A (110)-oriented film of indium(III) antimonide (around 9 Å in thickness) was studied in DFT-r2SCAN, where its ionization energy equals 4.7 eV.

A free-standing 2D crystal of zirconium(IV) sulfide (space group P63/mmc) (4-layer) was studied in PBE+D3(BJ), where its ionization energy equals 6.2 eV. As measured, ZrS2 (P-3m1) has an ionisation energy of 6.9 eV (single crystal, (001) face, photoemission threshold).

Within HSE06@PBE, the (001) surface plane of tritantalum pentanitride (space group Cmcm) (15.4 Å thick) is found to have an ionization energy of 5.4 eV. In the lab, Ta3N5 (orthorhombic, Cmcm) shows an ionisation energy of 6.2 eV (nanostructure, UPS).

The (0001) surface plane of α-quartz beryllium difluoride (space group P3121) (5.3 Å thick) was studied in DFT-r2SCAN, where its ionization energy equals 10.1 eV.